Simulation summary

We ran AFQMC on the volume (with the RPA's size correction) on BaMg2O3 [Cmc21] and found that its volume from auxiliary-field quantum Monte Carlo is 15.16 Å3/atom, its relative change in cell volume on going from DFT to auxiliary-field QMC is 0.5 % and its bulk modulus from auxiliary-field quantum Monte Carlo is 87.1 GPa.
We ran AFQMC on the volume (with the RPA's size correction) on Rb3Au2Br [P4/mmm] and found that its volume from auxiliary-field quantum Monte Carlo is 34.01 Å3/atom, its relative change in cell volume on going from DFT to auxiliary-field QMC is -2.2 % and its bulk modulus from auxiliary-field quantum Monte Carlo is 18.7 GPa.
When CdGaAlTe4 [I-4] is calculated with AFQMC on the volume (with the RPA's size correction), the volume from auxiliary-field quantum Monte Carlo is 31.96 Å3/atom, the relative change in cell volume on going from DFT to auxiliary-field QMC is -2.8 % and the bulk modulus from auxiliary-field quantum Monte Carlo is 34 GPa.
We ran AFQMC on the volume (with the RPA's size correction) on chalcopyrite AgGaTe2 and found that its volume from auxiliary-field quantum Monte Carlo is 30.16 Å3/atom, its relative change in cell volume on going from DFT to auxiliary-field QMC is -1.8 % and its bulk modulus from auxiliary-field quantum Monte Carlo is 48 GPa. Measurements on it find a volume of 29.51 Å³/atom (diffraction) and a bulk modulus of 41.21 GPa (powder).